Calculated properties

r²SCAN run on Ge₂Sb₂SeTe₄ (#8), Cd-on-Sb substitution (next to 2 Se and 4 Te), site fraction 1/8 finished: a-axis length = 13.44 Å, unit-cell edge length b = 5.975 Å, lattice parameter c = 9.430 Å, ⟨d_NN⟩ (dopant site, 6-fold coordination) = 3.062 Å, relative change in mean atomic volume = -0.125 %
r²SCAN run on famatinite-type Cu₃SbSe₄, Ca-on-Sb substitution, site fraction 1/4 finished: a-axis length = 5.660 Å, lattice parameter c = 11.38 Å, ⟨d_NN⟩ (dopant site, 4-fold coordination) = 2.781 Å, relative change in mean atomic volume = 0.645 %
r²SCAN run on antiperovskite Ca3SnO (Pm-3m), Br substituting for O, 1 in 8 finished: a-axis length = 4.895 Å, ⟨d_NN⟩ (dopant site, 6-fold coordination) = 2.702 Å, relative change in mean atomic volume = 4.857 %
r2SCAN+D3(BJ) run on β-GaSe (#194) finished: a-axis length = 3.754 Å, lattice parameter c = 16.12 Å [expt.: a = 3.742, c = 15.919 Å (diffraction)]
r²SCAN run on In₄P₂AsSb (#25), Bi-on-P substitution (site 3 of 3), site fraction 1/8 finished: a-axis length = 4.353 Å, unit-cell edge length b = 17.60 Å, lattice parameter c = 6.139 Å, ⟨d_NN⟩ (dopant site, 4-fold coordination) = 2.874 Å, relative change in mean atomic volume = 2.759 %
HSE06 run on MgAg₂TiS₄ (#82), P-on-S substitution, site fraction 1/16 finished: a-axis length = 5.768 Å, lattice parameter c = 11.04 Å, ⟨d_NN⟩ (dopant site, 4-fold coordination) = 2.450 Å, relative change in mean atomic volume = 0.072 %
PBEsol run on Sc₂AsSe, thin (112̄0)-oriented layer, ~10 Å thick ({110} of the parent cubic lattice) finished: a-axis length = 6.612 Å, unit-cell edge length b = 6.646 Å, mean nearest-neighbor separation = 2.635 Å, vertical height h between the lowest and highest atoms = 7.936 Å
r²SCAN run on K2RuBr6 (Fm-3m), Cl substituting for Br, 1 in 24 finished: a-axis length = 10.34 Å, avg. dopant–NN distance = 2.333 Å, relative change in mean atomic volume = 0.263 %
r2SCAN+D3(BJ) run on TaMo4S6Se4 (Cm) finished: a-axis length = 12.53 Å, unit-cell edge length b = 3.266 Å, lattice parameter c = 14.71 Å
r²SCAN run on LaZnSi (#194), Li-on-Zn substitution, site fraction 1/12 finished: a-axis length = 4.232 Å, lattice parameter c = 17.53 Å, ⟨d_NN⟩ (dopant site, 3-fold coordination) = 2.483 Å, relative change in mean atomic volume = 0.240 %
r²SCAN run on InGa₆As₇ (#44) finished: a-axis length = 4.049 Å, unit-cell edge length b = 28.37 Å, lattice parameter c = 5.728 Å
HSE06 run on KH₄F₅ (#88), Rb-on-K substitution, site fraction 1/4 finished: a-axis length = 6.415 Å, lattice parameter c = 13.36 Å, ⟨d_NN⟩ (dopant site, 8-fold coordination) = 2.898 Å, relative change in mean atomic volume = 2.723 %
r²SCAN run on Sc4InAlN6 (P3m1), Hg substituting for In, 1 in 4 finished: a-axis length = 3.166 Å, lattice parameter c = 15.39 Å, ⟨d_NN⟩ (dopant site, 6-fold coordination) = 2.382 Å, relative change in mean atomic volume = 0.584 %
r²SCAN run on VPd₃ (#221), In-on-vanadium substitution, site fraction 1/8 finished: a-axis length = 3.892 Å, ⟨d_NN⟩ (dopant site, 12-fold coordination) = 2.807 Å, relative change in mean atomic volume = 0.805 %
r²SCAN run on Zn₃Mo₂O₉ (#11), Ir-on-Zn substitution (site 2 of 3), site fraction 1/6 finished: a-axis length = 7.809 Å, unit-cell edge length b = 7.034 Å, lattice parameter c = 8.716 Å, ⟨d_NN⟩ (dopant site, 5-fold coordination) = 2.073 Å, relative change in mean atomic volume = 1.666 %
PBEsol run on scheelite-type BaWO₄ (#88), Gd-on-Ba substitution, 12.5% Gd doping finished: a-axis length = 5.555 Å, lattice parameter c = 12.33 Å, ⟨d_NN⟩ (dopant site, 8-fold coordination) = 2.490 Å, relative change in mean atomic volume = -3.529 %